Computed values

When a (001) thin film of Rh (rhodium) (about 9 Å thick) is calculated with PBEsol, the lattice constant a is 2.680 Å, the mean distance to the nearest neighbour is 2.633 Å and the height between the outermost atoms is 7.440 Å. We ran r2SCAN on NbMo3C4 in Fmm2 and found that its lattice constant a is 5.674 Å, its lattice constant b is 5.901 Å, its lattice constant c is 10.17 Å, its density is 8.366 g/cm³, its mean distance to the nearest neighbour is 2.182 Å and its mean distance from Mo to its 6 nearest neighbours is 2.206 Å. When a (110) film of RhCu4Al5 (about 9 Å thick ({310} on the underlying cubic axes)) is calculated with PBEsol, the lattice constant a is 2.994 Å, the lattice constant b is 9.291 Å, the mean distance to the nearest neighbour is 2.501 Å and the height between the outermost atoms is 8.239 Å. We ran r2SCAN on Au₂Cu₄Pt₃ in C2/m and found that its lattice constant a is 8.296 Å, its lattice constant b is 3.928 Å, its lattice constant c is 8.081 Å, its density is 16.05 g/cm³, its mean distance to the nearest neighbour is 2.637 Å and its β of the conventional cell is 104.3 °. When α-RbN3 in I4/mcm is calculated with r2SCAN, the lattice constant a is 6.310 Å and the lattice constant c is 7.458 Å. Measurements on it find a = 6.36 Å (I, tetragonal, 298 K). When K2CdO2 in Pbcn is calculated with HSE06, the lattice constant a is 10.04 Å, the lattice constant b is 6.207 Å, the lattice constant c is 6.191 Å, the density is 3.833 g/cm³, the mean distance to the nearest neighbour is 2.372 Å and the shortest distance between two atoms is 2.184 Å. As measured, it has a = 10.089, b = 6.186, c = 6.152 Å (diffraction, on the paper's own axes). When Al₃AsSb₂ in I-4m2 is calculated with r2SCAN, the lattice constant a is 4.251 Å and the lattice constant c is 18.03 Å. When Ni substituting for Ge in GeS2 in I-42d (1 in 10) is calculated with r2SCAN, the lattice constant a is 5.680 Å, the lattice constant c is 8.857 Å, the mean distance from the doped site to its 4 nearest neighbours is 2.151 Å and the change in volume per atom is -1.289 %. We ran r2SCAN on Au_Cd in cinnabar-type cadmium telluride in P3₁21 (1 in 12) and found that its lattice constant a is 4.559 Å, its lattice constant c is 10.36 Å, its mean distance from the doped site to its 4 nearest neighbours is 2.907 Å and its change in volume per atom is -1.508 %. When ZrTiGe2O8 in P2 is calculated with r2SCAN, the lattice constant a is 4.637 Å, the lattice constant b is 5.359 Å and the lattice constant c is 4.911 Å. We ran HSE06 on Br_Cl in cubic perovskite thallium manganese chloride (1 in 18) and found that its lattice constant a is 5.069 Å, its mean distance from the doped site to its 2 nearest neighbours is 2.643 Å and its change in volume per atom is 1.006 %. When Pb4MgTe3Se2 in I4mm is calculated with HSE06, the lattice constant a is 4.502 Å, the lattice constant c is 31.02 Å, the density is 7.361 g/cm³, the mean distance to the nearest neighbour is 2.925 Å and the mean distance from Te to its nearest neighbour is 3.062 Å. When Ge_Al (site 3 of 4) in Al₄As₄CdS in R3m (1 in 16) is calculated with r2SCAN, the lattice constant a is 4.038 Å, the lattice constant c is 49.69 Å, the mean distance from the doped site to its 4 nearest neighbours is 2.523 Å and the change in volume per atom is 0.495 %. When AuCoSn₂ in P-3m1 is calculated with r2SCAN, the lattice constant a is 4.088 Å and the lattice constant c is 5.325 Å. When Pb_Sn in LiPdScSn in F-43m (1 in 8) is calculated with r2SCAN, the lattice constant a is 6.506 Å, the mean distance from the doped site to its 8 nearest neighbours is 2.852 Å and the change in volume per atom is 0.559 %. We ran r2SCAN on Sb substituting for Se (site 1 of 2) in Hg7Se2Te5 in Cm (1 in 6) and found that its lattice constant a is 7.940 Å, its lattice constant b is 4.577 Å, its mean distance from the doped site to its 4 nearest neighbours is 2.734 Å and its change in volume per atom is 0.499 %. When HfCrS2Te2 in P2/m is calculated with rev-vdW-DF2, the lattice constant a is 6.133 Å, the lattice constant b is 3.603 Å, the lattice constant c is 6.326 Å, the density is 6.546 g/cm³, the mean distance to the nearest neighbour is 2.536 Å and the β of the conventional cell is 93.93 °. We ran r2SCAN on P_S (site 3 of 5) in Cd₅S₅TeZn in Cm (1 in 15) and found that its lattice constant a is 15.60 Å, its lattice constant b is 4.077 Å, its lattice constant c is 10.07 Å, its mean distance from the doped site to its 4 nearest neighbours is 2.426 Å and its change in volume per atom is -0.010 %. We ran r2SCAN+D3(BJ) on As_S (site 1 of 2) in ordered ZrS₀.₅Se₁.₂₅Te₀.₂₅ in P3m1 (1 in 6) and found that its lattice constant a is 3.783 Å, its lattice constant c is 24.50 Å, its mean distance from the doped site to its 3 nearest neighbours is 2.666 Å and its change in volume per atom is -0.523 %. When N_O (3-fold site) in C₃FLa₂NaO₉ in P-6m2 (1 in 27) is calculated with HSE06, the lattice constant a is 5.103 Å, the lattice constant c is 8.715 Å, the mean distance from the doped site to its nearest neighbour is 1.312 Å and the change in volume per atom is 0.548 %. We ran r2SCAN on Ag₅Pd₄ in C2/m and found that its lattice constant a is 8.913 Å, its lattice constant b is 4.028 Å and its lattice constant c is 8.487 Å. When Mg substituting for Ge in cristobalite-like GeSe2 in I-42d (10% Mg) is calculated with PBEsol (remark: doubtful: the cell's symmetry or starting geometry may have kept it from a lower structure), the lattice constant a is 5.514 Å, the lattice constant c is 10.12 Å, the mean distance from the doped site to its 4 nearest neighbours is 2.574 Å and the change in volume per atom is -4.503 %. We ran r2SCAN on Fe_Cr in CrHf₂Mo₃ in R-3m (1 in 4) (remark: doubtful) and found that its lattice constant a is 5.274 Å, its lattice constant c is 12.81 Å, its mean distance from the doped site to its 6 nearest neighbours is 2.625 Å and its change in volume per atom is 0.344 %. When ordered In₀.₇₅Ga₀.₂₅Se₀.₇₅S₀.₂₅ in Pmc2₁ is calculated with HSE06+D3, the lattice constant a is 3.918 Å, the lattice constant b is 6.787 Å, the lattice constant c is 16.95 Å, the density is 5.034 g/cm³, the mean distance to the nearest neighbour is 2.521 Å and the mean spacing of the layers is 8.475 Å. We ran r2SCAN on Pt_V in B-vanadium pentoxide in C2/c (12.5% Pt) and found that its lattice constant a is 12.05 Å, its lattice constant b is 4.644 Å, its lattice constant c is 5.278 Å, its mean distance from the doped site to its 3 nearest neighbours is 1.941 Å and its change in volume per atom is 0.912 %. We ran PBEsol on Ga_Sc in delafossite CuO₂Sc in R-3m (1 in 7) and found that its lattice constant a is 3.176 Å, its lattice constant c is 17.00 Å, its mean distance from the doped site to its 6 nearest neighbours is 2.014 Å and its change in volume per atom is -1.798 %. We ran PBEsol on P_S in Li₆S₂Se in C2/m (1 in 8) and found that its lattice constant a is 5.758 Å, its lattice constant b is 5.760 Å, its lattice constant c is 9.162 Å, its mean distance from the doped site to its 8 nearest neighbours is 2.518 Å and its change in volume per atom is 0.946 %. When Lu_Ac in AcHO₂ in P2₁ (1 in 8) is calculated with HSE06, the lattice constant a is 4.420 Å, the lattice constant b is 4.076 Å, the lattice constant c is 6.580 Å, the mean distance from the doped site to its 10 nearest neighbours is 2.616 Å and the change in volume per atom is -2.982 %. When HfO (hafnium monoxide) in P-62m is calculated with r2SCAN (remark: doubtful), the lattice constant a is 5.209 Å and the lattice constant c is 3.175 Å. When Al₂Fe₃Si₃ in P-1 is calculated with HSE06, the lattice constant a is 4.528 Å, the lattice constant b is 6.247 Å, the lattice constant c is 7.357 Å, the density is 5.397 g/cm³, the mean distance to the nearest neighbour is 2.269 Å and the mean distance from Al to its 13 nearest neighbours is 2.675 Å. When it is measured, a = 4.651, b = 6.326, c = 7.499 Å (X-ray diffraction, on the paper's own axes). We ran r2SCAN+D3(BJ) on Sb substituting for S (site 2 of 7) in Ta3WS7Se in Cm (1 in 21) and found that its lattice constant a is 5.698 Å, its lattice constant b is 3.290 Å, its lattice constant c is 24.95 Å, its mean distance from the doped site to its 3 nearest neighbours is 2.980 Å and its change in volume per atom is 0.683 %. When In_V (10-fold site) in O₇SrV₃ in Pmmn (1 in 12) is calculated with r2SCAN, the lattice constant a is 5.326 Å, the lattice constant b is 10.58 Å, the lattice constant c is 5.113 Å, the mean distance from the doped site to its nearest neighbour is 1.977 Å and the change in volume per atom is -3.637 %.